DFT results

Q: What does r2SCAN+rVV10, from the optical spectrum give for ThAsPo3 in P4/nmm, no. 129?
A: The free-carrier plasma energy is 5.82 eV.

Task: estimate the r2SCAN meta-GGA result for TbCrSe3 in Pnma, no. 62 (remark: 4f moments left out; the magnetic order is undecided).
Answer: maximum magnetic moment on an individual atom 2.89 μB, net magnetization 0.00 T and energy gain of the FM state over the most stable alternative spin configuration -1 meV per magnetic atom

Q: What does r2SCAN meta-GGA give for arsenopyrite-type RuSbS?
A: The calculated VBM–CBM gap is 1.05 eV.

Task: estimate the r2SCAN+rVV10 result for Y3Zn11 in Immm, no. 71.
Answer: theoretical density 6.80 g cm⁻³, signed distance to the hull of all other phases (positive above) 0 meV/atom, cohesive energy of the solid 2.64 eV/atom and total DOS at the Fermi energy 0.40 per eV per atom

Task: estimate the GW (G0W0 from r2SCAN) result for strontium zirconium oxide in R-3c, no. 167.
Answer: calculated VBM–CBM gap 5.87 eV

Task: estimate the r2SCAN+rVV10 with independent particles and r2SCAN+rVV10's gap, at 2000 nm result for CsBiHgSe3 in Cmcm (gap: own, wavelength: 2000, thickness: 500).
Answer: refractive index n at 2000 nm (below the direct band gap) 3.12 and birefringence Δn at 2000 nm for a photon energy below the direct gap 0.594

Task: estimate the rev-vdW-DF2 result for titanium(III) oxybromide in Pmmn, no. 59.
Answer: heat of formation -2.25 eV/atom

Q: What does PBEsol, harmonic give for rock salt ytterbium(II) oxide?
A: The PBEsol frequency of the lowest zone-center optical mode (imaginary given as negative) is 300 cm^-1, the highest Γ-point phonon frequency without LO-TO splitting (PBEsol) is 300 cm^-1, the lowest phonon frequency at cell-doubling q-points (PBEsol, negative if imaginary) is 98 cm^-1, the largest imaginary phonon frequency from PBEsol (shown as negative, 0 if none) is 0 cm^-1, the highest phonon frequency calculated with PBEsol is 412 cm^-1 and the average phonon wavenumber in GGA-PBEsol is 237 cm^-1.

Q: What does r2SCAN, of the electrons alone give for pyrite-type iron diselenide?
A: The optical index n is 4.201 and the birefringence δ is 0.000.

Q: What does r2SCAN meta-GGA give for CsNb2HO5 in I41md, no. 109?
A: The heat of formation is -2.43 eV/atom.

Task: estimate the r2SCAN meta-GGA result for Li2BaSnS4 in I-42m.
Answer: m_h* along the heaviest direction 1.75 m_0, energy separation between the highest and second-highest valence bands at the VBM k-point 0.44 eV, minimum vertical separation between the two lowest conduction bands near the CBM 1.57 eV, smallest energy separation to the next band among states near the valence band maximum 0.32 eV, abs(E_c↑ − E_c↓) 0.00 eV and energy separation between the VBM and the opposite-spin valence band edge 0.00 eV

Task: estimate the r2SCAN meta-GGA result for SrZn2Al2 in I4/mmm, no. 139.
Answer: electrical resistivity of a square nanowire 8 nm wide at 300 K (r2SCAN) 23.6 micro-ohm cm

Q: What does r2SCAN meta-GGA give for LiTiNiIn in F-43m, no. 216?
A: The static ε_r is 35.3.

Task: estimate the r2SCAN+rVV10 result for Tl3AsTe3 in R3m, no. 160.
Answer: cell volume per atom 34.9 Å3/atom

Q: What does r2SCAN+D4 give for AlSO2Cl3 in P-1, no. 2?
A: The cell volume per atom is 22.3 Å3/atom.
In experiments on it, the volume is 22.58 Å³/atom (168 K, diffraction).

Q: What does r2SCAN meta-GGA give for AgRhS2 in P21/m, no. 11?
A: The heat of formation is -0.47 eV/atom.

Q: What does r2SCAN meta-GGA give for Pr6O7Se2 in P31m, no. 157?
A: The heat of formation is -3.30 eV/atom.

Q: What does r2SCAN meta-GGA give for γ-trigermanium tetranitride?
A: The heat of formation is -0.06 eV/atom.
Measurements on Ge3N4 (phase not stated) find a formation enthalpy of -61.9 kJ/mol (298 K).

Q: What does HSE06 hybrid DFT give for K2Mg2O3 in P21/c, no. 14?
A: The calculated direct band gap is 4.70 eV.

Task: estimate the r2SCAN meta-GGA result for Zr3Re3Si2P in P-62m.
Answer: ρ(300 K) 37.1 micro-ohm cm

Task: estimate the DFT (PBEsol) result for CaAuCd2 in Cmcm, no. 63.
Answer: logarithmic average phonon frequency ω_log 9.3 meV and electron–phonon coupling constant times mean square phonon energy 46 meV²

Task: estimate the G0W0 with spin-orbit coupling result for Pb2MoO4F2 in Aea2, no. 41.
Answer: calculated VBM–CBM gap 4.09 eV

Task: estimate the DFT (PBEsol) result for Sc2TlC in P63/mmc, no. 194.
Answer: line resistivity at 8 nm linewidth and 300 K (square cross-section) 28.5 micro-ohm cm

Q: What does DFT (PBEsol) give for Sc5N4S in R-3m, no. 166?
A: The line resistivity at 8 nm linewidth and 300 K (square cross-section) is 39.2 micro-ohm cm.

Q: What does r2SCAN meta-GGA give for Ba2MoO5 in Pna21?
A: The calculated VBM–CBM gap is 3.15 eV.

Task: estimate the r2SCAN meta-GGA result for SrIn2Cl4 in I-42d, no. 122.
Answer: high-frequency dielectric constant 4.36

Task: estimate the evGW0 result for Mg2VN3 in Cmc21, no. 36.
Answer: calculated VBM–CBM gap 3.68 eV

Task: estimate the the Wannier-Mott model (on r2SCAN's masses and permittivity) result for gallium monoselenide in P-6m2, no. 187.
Answer: exciton binding energy in the hydrogenic Wannier model 0.037 eV and a_exc (Wannier-Mott) 30.9 Å

Q: What does DFT (PBEsol) give for CaYSi2 in Amm2, no. 38?
A: The intrinsic (phonon-limited) resistivity along the easy transport direction at 300 K is 15.41 micro-ohm cm, the electrical resistivity anisotropy ratio (max/min) is 8.82, the phonon contribution to the electrical resistivity at 77 K (Ziman formula) is 3.61 micro-ohm cm, the phonon-limited TCR at 300 K is 0.39 % per K, the Drude relaxation time at 300 K is 14.5 fs and the Drude plasma frequency ω_p from PBEsol is 3.23 eV.

Task: estimate the r2SCAN meta-GGA result for NaIn(OH)4 in P1.
Answer: theoretical density 3.55 g cm⁻³, signed distance to the hull of all other phases (positive above) 25 meV/atom and cohesive energy of the solid 3.79 eV/atom

Task: estimate the DFT (PBEsol) result for BaAg2GaAs in I4mm, no. 107.
Answer: ρ(300 K) 22.5 micro-ohm cm

Q: What does r2SCAN+rVV10 give for Li2CaC6P in P3m1, no. 156?
A: The optical transmission window width above the lowest-energy plasmon is 0.00 eV, the width of the photon-energy interval showing hyperbolic behaviour is 1.38 eV, the chroma √(a*² + b*²) is 10, the CIELAB L* is 44, the a* (redness/greenness) is 9 and the yellowness (b*) is -5.